TiFe$_{2}$In (P4/mmm, no. 123) (parallel spins) was studied in WC, where its density of states within about 0.4 eV of the Fermi level equals 1.071 states/eV per atom, its spin polarisation near the Fermi level equals -43.07 % and its largest spin moment on one atom equals 0.498 μB.
Within DFT (LDA), MnN (I4/mmm) (+2% biaxial strain in the (001) plane) is found to have a density of states within about 0.4 eV of the Fermi level of 0.698 states/eV per atom, a largest spin moment on one atom of 2.477 μB, a magnetocrystalline anisotropy (positive for an easy axis) of 0.003 meV/atom, a magnetocrystalline anisotropy per volume (positive for an easy axis) of 0.067 MJ/m³, an orbital moment of the most magnetic element of -0.001 μB and an energy relative to the unstrained cell of 10.03 meV/atom. Experimentally, unstrained MnN (theta-MnN, tetragonally distorted NaCl type, I4/mmm) has an ordered moment of 3.3 μB (for Mn, 300 K, neutron powder diffraction).